MgTe (No. 166), uniaxial strain ∥ [11-20]: +1% by r2SCAN+rVV10 => calculated direct band gap 2.688 eV; vs measured: unstrained MgTe (F-43m): band gap = 3.6 eV